Computed values

YScSi2O7 in C2, no. 5 was studied in DFT (PBE), where its ΔHf equals -3.21 eV atom⁻¹. LaBiAl2O6 in P4/mmm was studied in DFT (r2SCAN) (remark: doubtful), where its CBM effective mass equals 0.44 m_0. B20 RuSi (biaxially strained by +1.5% in the (110) plane, cell otherwise fixed) was studied in RPBE, where its ΔE vs. the undeformed cell equals 8.471 meV/atom and its average in-plane stress (tensile positive) equals 6.539 GPa. ordered InSb0.5As0.5 in P-4m2, no. 115 (cell parameters taken from Ga2SbAs) was studied in DFT (PBE), where its mean nearest-neighbour distance equals 2.562 Å and its mean distance d_avg of the 4 nearest atoms from the In site equals 2.594 Å. CsCl-type NiGa was studied in DFT (PBE), where its elastic modulus C44 equals 80.80 GPa and its VRH Poisson's ratio equals 0.373. Within DFT (PBE), a sheet of VMo2S6 (on the lattice of VSn2S6) is found to have a mean nearest-neighbour distance of 2.426 Å, a vertical distance between the top and bottom atoms of 3.224 Å and a mean distance d_avg of the 6 nearest atoms from the Mo site of 2.503 Å. Within HSE06@PBE, vacancy-ordered double perovskite Rb2SnBr6 is found to have a theoretical electronic band gap of 2.21 eV. Experimentally, unstrained AgF (Fm-3m) has a volume of 14.89 Å³/atom (diffraction). Within DFT (PBEsol), NaCl-type AgF ((110)-plane biaxial strain: +0.5%) is found to have a cell volume per atom of 14.5 A^3/atom. Within DFT (PBEsol), In4PAs2Sb in R3m, no. 160 ((0001)-plane biaxial strain: +3%) is found to have a ΔE vs. the undeformed cell of 16.56 meV/atom and an average in-plane stress (tensile positive) of 2.897 GPa. Within DFT (PBE), Sr2TiSnO6 in P4/mmm is found to have a ρ_calc of 5.562 g/cm³, a mean nearest-neighbour distance of 2.155 Å, an a of 5.687 Å, a length of lattice vector c of 4.041 Å and a mean distance d_avg of the 12 nearest atoms from the Sr site of 2.849 Å. Within SevenNet-0 (machine-learned potential), VMn2Sn in Fm-3m, no. 225 is found to have a Hill-averaged shear modulus GH of 60.87 GPa, an E_Hill of 164.4 GPa, an elastic modulus C11 of 242.5 GPa, an elastic modulus C12 of 153.1 GPa, an elastic modulus C44 of 74.88 GPa and a VRH Poisson's ratio of 0.350. NaAuF4 in I4/mcm, no. 140 ((110)-plane biaxial strain: +1%) was studied in DFT (PBEsol) (remark: doubtful), where its CBM effective mass equals 2.51 m_0.